Simulation summary

When Ag (P63/mmc) is measured, the volume is 17.81 Å³/atom (diffraction). hcp Ag (P6₃/mmc) was studied in LDA, where its cell volume per atom equals 16 Å³/atom.

Within PBEsol, the cesium sodium magnesium arsenide CsNaMg₂As₂ (P4mm) is found to have a cell volume per atom of 28 Å³/atom.

Si2GeSn (P3m1) (at 0.5 GPa) was studied in GFN1-xTB (tight binding), where its cell volume per atom equals 24 Å³/atom.

Within PBEsol, Ta2ZrSi6 (C222) is found to have a formation energy of -0.6 eV atom⁻¹.

In experiments on Cu3N (cubic anti-ReO3, Pm-3m), the highest zone-centre phonon is 629.1 cm⁻¹ (film, FTIR reflectivity and transmissivity). Cu3N (Pm-3m) (+1.6% biaxial strain in the (110) plane) was studied in PBEsol+U (remark: without LO-TO splitting), where its highest-frequency Γ mode without LO–TO splitting equals 690 cm^-1.

Within PBEsol, K2PdF6 (P-3m1) is found to have a softest optical mode frequency at q = 0 (negative if unstable) of 52.44 cm^-1, a one-third of the trace of the high-frequency dielectric tensor of 2.516, a n_avg (long-wavelength limit, mean over directions) of 1.586 and a refractive index difference n_e − n_o of -0.055.

ReSeTe (Pm) was studied in PET-MAD-S 1.6 (machine-learned potential) (remark: doubtful: it includes the strain energy of another functional's geometry), where its formation energy equals -0.1 eV atom⁻¹.

Within PET-OMat-S+D3(BJ) (machine-learned potential), the rubidium lithium selenide RbLiSe (P4/nmm) is found to have a cell volume per atom of 25 Å³/atom.